We ran DFT (PBE) on tetragonal K$_{2}$ZnO$_{2}$ in I4/mmm, No. 139 and found that its ΔH$_{f}$ is -1.32 eV/atom.
We ran r²SCAN+U on tetragonal Lu$_{2}$Mo$_{2}$O$_{7}$ in I4$_{1}$/a, No. 88 and found that its largest site-resolved magnetic moment is 1.14 Bohr magnetons and its magnetisation μ$_{0M}$ is 0.35 T.
We ran DFT (r2SCAN) on orthorhombic LiMnO$_{4}$ in Cmcm, No. 63 and found that its ΔH$_{f}$ is -1.50 eV/atom.
When NiVO(OH)4·H2O in P1 is calculated with r²SCAN+U+rVV10, the computed minimum direct band gap is 2.15 eV.
We ran r²SCAN+rVV10 on orthorhombic GdPtZn$_{2}$Ga$_{2}$ in Cmcm, No. 63 and found that its magnetic moment per atom is 0.00 μ_B/atom.
When orthorhombic VCr$_{2}$Si$_{6}$ in C222, No. 21 is calculated with DFT (r2SCAN), the elastic shear modulus is 171 GPa and the Young's modulus E is 401 GPa.
When cubic Ni$_{3}$CoO$_{4}$ in Pm$\bar{3}$m, No. 221 is calculated with DFT (r2SCAN), the computed bandgap energy is 1.39 eV.
We ran DFT (r2SCAN) on Ni2CoAl in P4/mmm and found that its magnetic moment per atom is 0.53 μ_B/atom.
We ran DFT (PBE) on hexagonal BiTh$_{3}$N$_{3}$ in P6$_{3}$mc, No. 186 and found that its ΔH$_{f}$ is -1.34 eV/atom.
When HfFe2Si2 in Pbcm (no spin) is calculated with DFT (PBE), the ΔH$_{f}$ is -0.64 eV/atom.
When orthorhombic Y$_{3}$SbTe$_{2}$Cl$_{2}$ in Cmmm, No. 65 is calculated with r²SCAN+rVV10, the ΔH$_{f}$ is -1.91 eV/atom.
When cubic Cu$_{3}$CdTi$_{4}$O$_{12}$ in Im$\bar{3}$, No. 204 is calculated with DFT (PBE), the volume per atom is 10.3 Å³/atom. When it is measured, the volume is 10.09 Å³/atom (diffraction).
We ran r²SCAN+rVV10 on tetragonal CsAgF$_{3}$ in I4/mcm, No. 140 and found that its elastic shear modulus is 23 GPa and its Young's modulus E is 59 GPa.
We ran spin-polarised G₀W₀@HSE06 on triclinic MnFeF$_{6}$ in P$\bar{1}$, No. 2 (start: HSE06) and found that its energy of the lowest unoccupied d state relative to the CBM (G0W0 on HSE06) is 0.00 eV.
We ran r²SCAN+rVV10 on CaAl2Si2 in P-3m1 and found that its ρ is 2.39 g/cm^3, its energy above the convex hull of competing phases is -63 meV atom⁻¹ and its DOS(E$_{F}$) is 0.10 per eV per atom.
We ran HSEsol on Li3BaAlTe4 in I222 and found that its ΔH$_{f}$ is -1.17 eV/atom.